compound & space group & system & functional & remark & result & experimental value \\
\hline
CoRhNiAl$_3$ & P3m1, #156 & lattice fixed to that of IrRhNiAl$_3$ & GGA-PBE & - & DOS within ~0.2 eV of E$_F$ 0.598 states/eV per atom; spin polarization P close to the Fermi level -1.57 %; largest single-site spin moment (m$_{max}$) 0.528 Bohr magnetons & - \\
wurtzite copper monochloride & - & - & revPBE & - & m$_h$* (harmonic average over directions) 1.375 m₀ & CuCl (F-43m): hole mass = 1.8 m_e (from exciton reduced and total masses, exciton spectroscopy) \\
PbCdS$_2$ & P4/mmm, #123 & lattice fixed to that of SnCdS$_2$ & rVV10 & - & single-crystal elastic constant C33 153.1 GPa; single-crystal elastic constant C44 20.40 GPa & - \\
InAlO$_3$ & R32, #155 & (11-20) plane strained biaxially by -0.75% & HSE06@PBE & - & calculated VBM–CBM gap 3.95 eV & - \\
Sb$_2$TaNbS$_8$ & - & two-dimensional crystal, both in-plane lattice constants changed by -0.5% & PET-OMAD-S (machine-learned potential) & - & lowest optical phonon frequency at Γ (imaginary shown as negative) 30.31 cm^-1 & - \\
YTeI & - & two-dimensional crystal & HSE06 & doubtful & ionization potential 6.68 eV & - \\
3R-MoTe2 & R3m & - & rev-vdW-DF2 & - & V/N 25.5 Å3/atom & MoTe2 (P63/mmc): volume = 24.96 Å³/atom (diffraction) \\
MnBi$_2$Te$_4$ & - & two-dimensional crystal, both in-plane lattice constants changed by +6% & rSCAN & - & largest single-site spin moment (m$_{max}$) 4.380 Bohr magnetons & - \\
titanium(III) nitride & - & -1% strain applied along the [001] axis & LDA & - & DOS at the Fermi level 0.386 states/eV per atom; mean carrier speed at the Fermi energy 7.624 10⁵ m/s; total energy per atom referenced to zero strain 1.932 meV atom⁻¹; uniaxial stress (tension positive) -6.956 GPa & - \\
wurtzite zinc monoselenide & - & - & HSE06 & - & calculated smallest direct gap 2.497 eV & band gap = 2.8 eV (wurtzite) \\
MnFePtNi & P4mm, #99 & - & GGA-PBEsol & - & net spin moment 1.82 μB/atom & - \\
InAlN$_2$ & Pmn2$_1$, #31 & (001) plane strained biaxially by -3% & r²SCAN & - & calculated smallest direct gap 1.369 eV & Al0.5In0.5N (alloy, wurtzite, P63mc): optical gap = 2.56 eV (film, sputtered on sapphire, degenerate n-type 10^20-10^21 cm-3, Burstein-Moss shifted) \\